First-principles data

Measurements on W (Im-3m) find a volume of 15.85 Å³/atom (diffraction).
Q: What does GFN1-xTB (tight binding) give for W (Im-3m)?
A: The V/N is 17 Å3/atom.

Task: estimate the LAK result for TiNbC2 (R-3m, rhombohedral) (+3.6% shear strain between [1-100] and [11-20]).
Answer: DOS near EF (about ±0.2 eV) 0.295 states/eV per atom and average Fermi velocity 6.629 10⁵ m/s

Q: What does DFT-LDA give for CdI2-type MgCl2?
A: The C33 is 31.69 GPa, the C44 is 7.64 GPa and the Poisson's ratio (Hill) is 0.264.

Q: What does PBEsol+D3 give for InGaTe2 (P-6m2) (remark: doubtful: the gap is so narrow that the bands may be crossed or inverted)?
A: The computed band-gap energy is 0.1 eV.